{"compound": "Zn₄SSeTe₂", "space_group": "I4̄2m", "method": "PET-MAD-S 1.6 (machine-learned potential)", "shear modulus (Hill average) [GPa]": 27.18, "Young's modulus (Hill average) [GPa]": 70.02, "elastic constant C11 [GPa]": 78.53, "elastic constant C12 [GPa]": 43.27, "elastic constant C13 [GPa]": 43.60, "elastic constant C33 [GPa]": 77.85}
{"compound": "silver tetrachloroaurate", "space_group": "C2/c", "method": "r2SCAN+D3(BJ)-ATM+SOC", "volume [Å³/atom]": 24.6, "experiment": "volume 24.88 Å³/atom (diffraction)"}
{"compound": "Y₆WO₁₂", "space_group": "R3̄", "system": "+2.4% [0001] uniaxial strain", "method": "PET-MAD-S 1.6 (machine-learned potential)", "lowest optical phonon at the zone centre (negative if imaginary) [cm⁻¹]": 111.4}
{"compound": "GeTiO4", "space_group": "P21/c", "method": "r²SCAN", "formation energy [eV/atom]": -2.53}
{"compound": "ScI3", "space_group": "R-3", "system": "+3% biaxial strain in the (0001) plane", "method": "r2SCAN+D3(BJ)", "computed band gap [eV]": 2.35}
{"compound": "In₄GaAs₄Sb", "space_group": "I4̄m2", "method": "r²SCAN", "formation energy [eV/atom]": -0.34}
{"compound": "Sc₂CuAuC", "space_group": "P4/mmm", "system": "at a pressure of 4 GPa", "method": "PBEsol", "lowest optical phonon at the zone centre (negative if imaginary) [cm⁻¹]": 61.12}
{"compound": "BaNiCu₂", "space_group": "R3̄m", "method": "mBEEF", "volume [Å³/atom]": 20.8}
{"compound": "MnReRh4Al6", "space_group": "I4/mmm", "method": "r²SCAN", "formation energy [eV/atom]": -0.87}
{"compound": "Heusler VNi₂Al", "method": "HSE06", "volume [Å³/atom]": 11.8}
{"compound": "ordered Ta₀.₂₅Nb₀.₇₅As", "space_group": "C2", "method": "r²SCAN", "density [g/cm³]": 8.993, "mean distance to the nearest neighbour [Å]": 2.620, "lattice constant a [Å]": 4.886, "lattice constant b [Å]": 11.75, "lattice constant c [Å]": 4.886, "β of the conventional cell [°]": 90.06}
{"compound": "ordered W₀.₅Mo₀.₅Ru₃", "space_group": "P6̄m2", "method": "r2SCAN+D3(BJ)+SOC", "density of states within about 0.2 eV of the Fermi level [states/eV per atom]": 0.984}
{"compound": "ordered Cd₀.₅Zn₀.₅S", "space_group": "P4̄m2", "method": "rVV10+U", "computed band gap [eV]": 1.26}
{"compound": "WC-type molybdenum phosphide", "method": "N12", "lowest optical phonon at the zone centre (negative if imaginary) [cm⁻¹]": 427.5}
{"compound": "GaAl₂N₃", "space_group": "Imm2", "method": "r²SCAN", "remark": "without LO-TO splitting", "highest zone-center phonon frequency [cm-1]": 729}
{"compound": "ordered Mg₀.₅Zn₀.₅O", "space_group": "P4/nmm", "method": "PBEsol", "remark": "without LO-TO splitting", "highest zone-center phonon frequency [cm-1]": 566}
{"compound": "4H-silicon carbide", "space_group": "P6₃mc", "method": "PBEsol", "computed band gap [eV]": 2.12, "experiment": "band gap 3.2 eV (4H, indirect)"}
{"compound": "Sr6N2BiSb", "space_group": "Fm-3m", "method": "PBEsol", "density [g/cm³]": 5.343, "mean distance to the nearest neighbour [Å]": 2.794, "lattice constant a [Å]": 10.32, "mean distance from Bi to its 12 nearest neighbours [Å]": 3.649, "mean distance from Sb to its 12 nearest neighbours [Å]": 3.649}
{"compound": "SnPtS3Se", "space_group": "Cm", "system": "+1% uniaxial strain along [001]", "method": "rVV10", "remark": "without LO-TO splitting", "highest zone-center phonon frequency [cm-1]": 303}
{"compound": "ordered Si₀.₅Ge₀.₃₇₅Sn₀.₁₂₅", "space_group": "Cm", "method": "WC", "density of states within about 0.2 eV of the Fermi level [states/eV per atom]": 0.041}
{"compound": "CuGa₂AsSeS", "space_group": "C222₁", "method": "PET-MAD-S 1.6 (machine-learned potential)", "transverse speed of sound in a polycrystal [km/s]": 2.588, "elastic Debye temperature [K]": 310.6}
{"compound": "Hf3TiC2N2", "space_group": "Pmm2", "method": "LDA+SOC", "density of states within about 0.2 eV of the Fermi level [states/eV per atom]": 0.232}
{"compound": "HfTiInAl", "space_group": "P4mm", "method": "HSEsol", "density of states within about 0.2 eV of the Fermi level [states/eV per atom]": 0.548, "mean Fermi velocity [10⁵ m/s]": 4.334}
{"compound": "Al₆P₅Sb", "space_group": "P3m1", "method": "revM11", "computed band gap [eV]": 5.10}
{"compound": "YScB₄", "space_group": "Immm", "method": "mBEEF", "formation energy [eV/atom]": -0.68}
{"compound": "CoNiCu₂", "space_group": "I4̄m2", "method": "MS-B86bl", "computed band gap [eV]": 0.00}
{"compound": "CsNa₂P", "space_group": "R3m", "method": "PBEsol", "elastic constant C44 [GPa]": 2.42, "Poisson's ratio (Hill average)": 0.284}
{"compound": "InGa₅As₆", "space_group": "P31m", "method": "GFN1-xTB (tight binding)", "volume [Å³/atom]": 24.2}
{"compound": "NiRhAl₃", "space_group": "Cmcm", "method": "mBEEF", "density of states within about 0.4 eV of the Fermi level [states/eV per atom]": 0.350, "energy of mixing from Ni2Al3 and Rh2Al3 in the I4/mmm structure [meV/atom]": 11.25}
{"compound": "AlGeTe₃", "space_group": "P3̄1m", "method": "r2SCAN+rVV10", "remark": "without LO-TO splitting", "highest zone-center phonon frequency [cm-1]": 293}
{"compound": "Pt₃TeSe₅", "space_group": "R3", "method": "MGGAC", "density of states within about 0.2 eV of the Fermi level [states/eV per atom]": 0.133}
{"compound": "TaMoSi₂", "space_group": "Pmm2", "method": "PBEsol", "density [g/cm³]": 9.214, "mean distance to the nearest neighbour [Å]": 2.568, "lattice constant a [Å]": 2.987, "lattice constant b [Å]": 3.844, "lattice constant c [Å]": 5.228, "mean distance from the Ta site to its 12 nearest neighbours [Å]": 2.813}